Simulation summary

HfSTe, isolated sheet; r2SCAN meta-GGA; computed energy band gap 0.69 eV
GaInN2 (11-20) (P3m1, #156), 6.7 Å thin film; HSE06@PBE; computed energy band gap 1.79 eV [experiment: In0.5Ga0.5N (alloy, wurtzite, P63mc): band gap = 1.75 eV (film, 295 K, optical absorption)]
α-germanium(II) selenide, isolated sheet, 2-layer slab; HSE06 hybrid DFT; computed energy band gap 1.48 eV [experiment: GeSe (Pnma): band gap = 1.26 eV (nanostructure, 4 layers, diffuse reflectance)]
lead monoselenide (Cmcm, #63), isolated sheet, 1-layer; HSE06@PBE; computed energy band gap 1.90 eV [experiment: bulk PbSe (Fm-3m): band gap = 0.28 eV (direct)]
GeSe2Sn (P2_1/m, #11), isolated sheet, 1-layer; rev-vdW-DF2; computed energy band gap 1.04 eV
MoSi4Ti (110) (F222, #22), 6.1 Å thin film; RPBE; computed energy band gap 0.00 eV
MoSe2Te2W (Pmn2_1, #31), isolated sheet, 2-layer slab; HSE06 hybrid DFT (remark: doubtful: the step to a band edge, which was taken from another method's bands, may not hold here); computed energy band gap 0.00 eV
monoclinic zirconium(IV) oxide (001), 10.4 Å thin film; DFT-LDA; computed energy band gap 3.42 eV [experiment: bulk ZrO2 (P21/c): band gap = 5.3 eV]